C20H14N2 in P-1, #2, pressurized to 2 GPa by HSE06+D3 -> theoretical band gap 2.7 eV
Sr2NiO4 in Fd-3m, #227 by DFT (r2SCAN) -> theoretical band gap 0.0 eV
C4H12I4N2 in P-1, #2 by DFT (r2SCAN) -> theoretical band gap 2.0 eV
TiV5 in P-3m1, #164 by DFT (r2SCAN) -> theoretical band gap 0.0 eV
YScCu2O4 in P-3m1, #164, (0001) biaxial strain, ε_∥ = -3.6%, ε_⊥ = 0 by B3PW91 -> theoretical band gap 4.1 eV
Sc4SnSe3 in Cmmm, #65, fixed Sc4GeSe3 cell by DFT (LDA) -> theoretical band gap 0.0 eV
NbB2 in P63/mmc, #194 by hybrid DFT (HSE06) -> theoretical band gap 0.0 eV; vs observed: NbB2 (P6/mmm): band gap = 0 eV (a metal, no gap)
TiNi3Au2 in Cmmm, #65 by HISS -> theoretical band gap 0.0 eV